crystal	space group	case	method	volume per atom [Å³ per atom]	experiment
monoclinic SiGe	Pm	uniaxial strain ∥ [010]: -0.8%	SevenNet-0 (machine-learned potential)	22.0	-
hexagonal Sc5PtSb3	P63/mcm	(0001)-plane biaxial strain: +3%	MACE-MPA-0 (machine-learned potential)	22.6	-
tetragonal CdInTeSe	P4/mmm	uniaxial strain ∥ [110]: +1.5%	CHGNet 0.3.0 (machine-learned potential)	28.0	-
InAlN2	Pmc21	-	PET-OMat-S (machine-learned potential)	13.1	-
LiPbSi	P63/mmc	-	MACE-MPA-0 (machine-learned potential)	21.7	-
cubic KMo2S6	Fd-3m	-	PBE	27.8	-
tetragonal Bi2RuAlO6	P4/mmm	-	PBE	11.8	-
alpha-quartz SiO2	P3121	-3% biaxial strain in the (0001) plane	PBEsol	12.2	unstrained SiO2 (P3221): volume = 12.55 Å³/atom (diffraction)
rhombohedral LiMg2Mn3O8	R3m	(0001)-plane biaxial strain: -1.2%	PBEsol	9.7	-
trigonal InAlNSb	P3m1	-	SevenNet-l3i5 (machine-learned potential)	22.5	-
trigonal Cd2SSe	P3m1	-	PBE+D4	27.1	-
rhombohedral PbSi5C4Ge2	R3	-	MACE-MPA-0 (machine-learned potential)	14.9	-
monoclinic AlSc5GaN7	Cm	-	PBEsol	10.6	-
InGaAsSb	Cm	+2% biaxial strain in the (010) plane	PBE	30.7	-
WMoSe2Te2	P3m1	-1.5% biaxial strain in the (0001) plane	rev-vdW-DF2	22.4	-
orthorhombic Y2GaSn2Sb	Amm2	-	PBE	26.0	-